Computed values

formula & space group & system & theory & remark & calculated band gap [eV] & measured \\
\hline
melilite-type Na₂O₇V₂Zn & - & - & hybrid DFT (HSE06) & - & 4.90 & - \\
ThBi2 & P4/nmm & - & r2SCAN+rVV10 & - & 0.00 & - \\
NaBa3TaO6 & R-3c & - & hybrid DFT (HSE06) & - & 4.93 & - \\
wurtzite GaAs & P63mc & - & G0W0 with spin-orbit coupling & - & 1.35 & GaAs (F-43m): band gap 1.42 eV (300 K) \\
Al₂CaO₇Sb₂ & R3̄c, no. 167 & - & hybrid DFT (HSE06) & - & 4.39 & - \\
Cs₄NbP₇S₂₈Sc₄ & P1, no. 1 & - & HSEsol & - & 2.80 & - \\
dilithium metasilicate & Cmc2₁, no. 36 & - & hybrid DFT (HSE06) & - & 7.17 & - \\
AlB₁₅Se₁₆ & Cm, no. 8 & - & DD-RSH-CAM with spin-orbit coupling & - & 2.87 & - \\
O₂₈Si₇TcY₈ & P1, no. 1 & - & PBE0 & - & 3.30 & - \\
SrMg2Sb2 & P-3m1 & - & DFT (r2SCAN) & - & 1.35 & - \\
Ba2V3O9 & P21 & - & hybrid DFT (HSE06) & - & 3.32 & - \\
Ge₇N₁₆SSc₂₄ & P6̄m2, no. 187 & spin-unpolarized & DFT (r2SCAN) & - & 0.00 & - \\
chalcopyrite magnesium germanium diphosphide & - & - & hybrid DFT (HSE06) & - & 2.07 & MgGeP2 (sphalerite, F-43m): band gap 2.0 eV \\
WNi2 & Immm & - & revTPSS & - & 0.00 & - \\
Ag₅RbSe₃ & P4/nbm, no. 125 & - & HSE06 with spin-orbit coupling & - & 0.00 & - \\
CuK₂Sb & Cmcm, no. 63 & - & r2SCANh & - & 1.83 & - \\
calcite-type indium(III) borate & - & - & hybrid DFT (HSE06) & - & 4.79 & band gap 5.4 eV (powder) \\
F₅LiSn & C2/c, no. 15 & - & hybrid DFT (HSE06) & - & 6.89 & - \\
BaCrF₅ & P2₁2₁2₁, no. 19 & - & r2SCAN+rVV10 & - & 3.54 & - \\
GeHfTe₃ & Pnma, no. 62 & - & hybrid DFT (HSE06) & - & 0.55 & - \\
O₄VZr & P2/c, no. 13 & - & hybrid DFT (HSE06) & - & 2.91 & - \\
HfPb₇Sn₈Te₁₆ & C2/m, no. 12 & - & r2SCAN+rVV10 & - & 0.00 & - \\
InLi₃O₃ & P3̄1c, no. 163 & - & hybrid DFT (HSE06) & - & 4.74 & - \\
Al₂AsSb & P4̄m2, no. 115 & - & r2SCAN+rVV10 & - & 1.03 & - \\
Ag₂HgSe₂ & C2/m, no. 12 & - & DD-RSH-CAM with spin-orbit coupling & - & 1.85 & - \\
Tm2ZnS4 & Pnma & - & hybrid DFT (HSE06) & 4f levels left out & 3.37 & band gap 3.6 eV (olivine type) \\
GaInO₅Zn₂ & P6₃/mmc, no. 194 & - & hybrid DFT (HSE06) & - & 3.06 & band gap 3.16 eV (powder, diffuse reflectance) \\
Ag₂CdSe₂SnTe₂ & C2, no. 5 & - & hybrid DFT (HSE06) & - & 0.79 & - \\
BaCaO₄ & P1̄, no. 2 & - & evGW0 & - & 6.17 & - \\
Al₈Mn₄Tb & I4/mmm, no. 139 & - & DFT (r2SCAN) & 4f levels left out & 0.00 & - \\
BaS₃SrZn & Pnma, no. 62 & - & hybrid DFT (HSE06) & - & 3.06 & - \\
chalcopyrite cadmium silicon diphosphide & - & - & hybrid DFT (HSE06) & - & 2.01 & band gap 2.1 eV (single crystal) \\